DFT results

compound; space group; system; observed; theory; volume [Å³ per atom]
Ag₂Na; Fd3̄m; -; volume = 20.72 Å³/atom (diffraction); MACE-MPA-0 (machine-learned potential); 22.0
ordered TiSi₀.₅Ge₀.₅; Pmma; -; -; GGA-PBEsol; 16.9
ordered Sn₀.₂₅Si₀.₇₅; P3m1; -; -; TPSS; 23.6
ordered Ba₀.₅Sr₀.₅RuO₃; Fm3̄m; -; -; GGA-PBEsol; 12.3
ordered Mg₀.₅Zn₀.₅O; P3m1; -2% biaxial strain in the (0001) plane; -; WC; 11.6
spinel cadmium aluminum sulfide; -; -; CdAl2S4 (I-4): volume = 22.82 Å³/atom (diffraction); revPBE+D3(BJ); 19.1
Hg2STe; P3m1; -; -; GGA-PBEsol; 30.0
WAl5; P6322; -0.8% uniaxial strain along [0001]; -; EAM (force field); 16.8